First-principles data

Q: What does r²SCAN+rVV10 give for CdFeC2O6 in R-3 (non-spin-polarized) (remark: doubtful: the cells may be in different spin or electronic states, so their differences needn't come from the stated change)?
A: The energy relative to the ferromagnetic start is 827.2 meV per Fe atom.

Q: What does mBEEF give for gadolinium trihydride in P6_3/mmc (-2% biaxial strain parallel to (0001))?
A: The volume is 9.8 Å³ per atom.
Experimentally, unstrained GdH3 (P-3c1) has a volume of 10.13 Å³/atom (diffraction).

Q: What does vdW-DF2 give for Ba4Zr3Te10 in I4/mmm?
A: The density of states within about 0.4 eV of the Fermi level is 0.233 states/eV per atom.

Task: estimate the B3PW91 result for Hg2MgSTe2 in I-4m2 (+0.5% biaxial strain parallel to (110)).
Answer: calculated smallest direct gap 1.258 eV

Task: estimate the PBEsol result for AuCu2InSn4 in P-3m1 (remark: without LO-TO splitting).
Answer: highest zone-center phonon frequency 188 cm⁻¹

Q: What does PBEsol give for Al5PSb4 in R3m (remark: doubtful: the gap is so narrow that the bands may be inverted)?
A: The hole mass (harmonic mean over directions) is 0.192 m_e.

Q: What does r²SCAN+rVV10 give for LiLuRhSb in F-43m?
A: The mean electron effective mass is 0.33 electron masses.

Task: estimate the AM05 result for Fe3Co2Pt in P-3m1.
Answer: net magnetic moment 2.15 μB per atom

Task: estimate the DD-RSH-CAM result for SbCl5 in P63/mmc.
Answer: calculated smallest direct gap 5.218 eV

Task: estimate the PBE+U result for MnFeO2F2 in Pmc21.
Answer: formation energy -2.19 eV per atom

Task: estimate the r²SCAN result for YScCTe in P63mc.
Answer: density of states within about 0.2 eV of the Fermi level 0.157 states/eV per atom, shear modulus (Hill average) 59.80 GPa, Young's modulus (Hill average) 149.0 GPa, elastic constant C11 162.0 GPa, elastic constant C12 62.65 GPa and elastic constant C13 59.40 GPa

Task: estimate the r²SCAN result for tungsten carbide in P4/nmm (+1.5% biaxial strain parallel to (100)).
Answer: volume 10.7 Å³ per atom
As measured, unstrained WC (P-6m2) has a volume of 10.38 Å³/atom (diffraction).

Q: What does rev-vdW-DF2 give for TiSnPtSe6 in R3 (pressurized to 1 GPa)?
A: The volume is 22.7 Å³ per atom.

Task: estimate the HSE06 result for scheelite-type lutetium orthovanadate in I4_1/a.
Answer: calculated band gap 4.14 eV
Measurements on LuVO4 (I41/amd) find a band gap of 3.79 eV (normal-incidence reflectance maximum).

Task: estimate the rVV10 result for FeNb2TeS5 in Cm.
Answer: density of states within about 0.2 eV of the Fermi level 0.359 states/eV per atom and largest spin moment on one atom 2.186 μB

Q: What does MS-B86bl give for TiAl3-type Pd3In in I4/mmm (-3% biaxial strain in the (001) plane, other dimensions held)?
A: The density of states within about 0.2 eV of the Fermi level is 0.495 states/eV per atom, the mean Fermi velocity is 5.469 10⁵ m/s, the energy relative to the unstrained cell is 33.76 meV/atom and the mean in-plane stress, positive in tension is -12.27 GPa.

Q: What does revPBE0 give for In4Ga3P3As4 in R3m (pressurized to 4.5 GPa)?
A: The calculated band gap is 1.73 eV.

Task: estimate the WC result for Hf2InN in R-3m (+1% strain applied along the [11-20] axis).
Answer: density of states within about 0.2 eV of the Fermi level 0.381 states/eV per atom

Task: estimate the r²SCAN result for Pd2AuIn4 in C2/m (remark: without LO-TO splitting).
Answer: highest zone-center phonon frequency 164 cm⁻¹

Task: estimate the r²SCAN result for Ru3GaC in Pm-3m (using the Co3GaC cell parameters).
Answer: Poisson's ratio (Hill average) 0.320, longitudinal speed of sound in a polycrystal 9.253 km/s, transverse speed of sound in a polycrystal 4.760 km/s and elastic Debye temperature 734.4 K

Q: What does LDA give for Y2WMoSi2C in Cm?
A: The density of states within about 0.2 eV of the Fermi level is 0.276 states/eV per atom.

Q: What does r²SCAN give for GeMo2C2Sn in I-4m2?
A: The calculated band gap is 0.00 eV.

Q: What does HSE06 give for K2CuCoH6 in P-3m1 (remark: doubtful)?
A: The hole mass (harmonic mean over directions) is 1.542 m_e.

Task: estimate the SevenNet-0 (machine-learned potential) result for lutetium fluoride in P6_3/mmc.
Answer: formation energy -4.01 eV per atom
As measured, LuF3 (orthorhombic, Pnma) has a formation enthalpy of -1681.1 kJ/mol (298 K).

Q: What does SevenNet-0 (machine-learned potential) give for FeCo4Ni2Pd in Pm (remark: without LO-TO splitting)?
A: The highest zone-center phonon frequency is 310 cm⁻¹.

Q: What does PBEsol give for Y2NiGe3 in P6/mmm (-3% biaxial strain in the (11-20) plane)?
A: The density of states within about 0.4 eV of the Fermi level is 0.394 states/eV per atom, the energy relative to the unstrained cell is 22.18 meV/atom and the mean in-plane stress, positive in tension is -6.380 GPa.

Q: What does HSE06+D3 give for kawazulite (Bi2Te2Se) (+1.5% strain applied along the [11-20] axis)?
A: The lattice constant c is 30.43 Å, the density is 7.641 g/cm³, the mean distance to the nearest neighbour is 3.039 Å, the shortest distance from Se to its first shell of neighbours is 3.086 Å, the longest distance from Se to its first shell of neighbours is 3.096 Å and the mean transverse strain is -0.572 %.
In experiments on unstrained Bi2Te2Se (kawazulite, R-3m), c = 29.66 Å (X-ray diffraction) and the density is 7.5 g/cm³.

Q: What does PBEsol give for MgMnMo2O8 in P2 (+1% biaxial strain parallel to (010), zero out-of-plane strain)?
A: The net magnetic moment is 0.42 μB per atom.

Task: estimate the PET-MAD-S 1.6 (machine-learned potential) result for Hf3Pd2Sn3 in P-62m.
Answer: formation energy -0.52 eV per atom

Q: What does rMS-RPBEl give for CrRePt6 in P4/mmm?
A: The formation energy is -0.16 eV per atom.

Q: What does HSE06 give for Sr3Pb3N2Bi2 in P-3m1 (pressurized to 2 GPa) (remark: doubtful: the gap is so narrow that the bands may be crossed or inverted)?
A: The calculated band gap is 0.14 eV.

Task: estimate the PBEsol result for Ca5Pt4 in C2/m.
Answer: volume 23.3 Å³ per atom